Lattice constant c: theory against experiment

NdCo4B (P6/mmm). In the lab it is 6.879 Å, 6.857 Å (diffraction) and 6.888 Å (CeCo4B type, 298 K). Calculations give 6.82 Å with PBE.

LiPrGe (P-62m). Measurements give 4.373 Å (modified Fe2P type). Calculations give 4.37 Å with PBEsol.

catangasite (Ca3Ga3TaSi2O14). In the lab it is 4.977 Å (single crystal, 100 K, single-crystal X-ray diffraction), 4.982 Å (single crystal, single-crystal X-ray diffraction), 4.985 Å (single crystal, 293 K, single-crystal X-ray diffraction) and 4.983 Å (single crystal, single-crystal X-ray diffraction). Calculations give 4.978 Å with r2SCAN, 4.981 Å with HSE06 and 4.972 Å with PBEsol.

MnAl (P4/mmm). Measurements give 3.54 Å (τ, tetragonally distorted CsCl type). Calculations give 3.417 Å with PBEsol.

DyCuGe (P63mc). Measurements give 7.179 Å (polycrystal, 300 K, powder XRD). Calculations give 7.086 Å with PBEsol, 7.199 Å with PBE0 and 7.279 Å with PBE.

LiMoN2 (R3m). Measurements give 15.801 Å (powder, neutron diffraction). Calculations give 16.01 Å with PBE.

Dy3FeGaS7 (P63). Measurements give 6.087 Å (powder XRD) and 6.111 Å (293 K, X-ray diffraction). Calculations give 6.21 Å with PBE.

LaI (P63/mmc). Measurements give 9.712 Å (diffraction). Calculations give 9.445 Å with PBEsol, 9.711 Å with PBE and 9.775 Å with r2SCAN.

HoCo2Si2 (I4/mmm). Measurements give 9.688 Å (polycrystal, neutron powder diffraction). Calculations give 9.647 Å with PBEsol.

huntite-type TbAl3B4O12. In the lab it is 7.259 Å (single crystal, 100 K, single-crystal X-ray diffraction) and 7.254 Å (huntite). Calculations give 7.221 Å with PBEsol.

Ca2AsI (R-3m). Experiment gives 22.29 Å. Calculations give 22.05 Å with PBEsol, 22.43 Å with HSE06 and 22.37 Å with r2SCAN.

6H-ZnS. Measurements give 18.71 Å (6H). Calculations give 18.58 Å with PBEsol, 18.38 Å with LDA and 18.87 Å with PBE.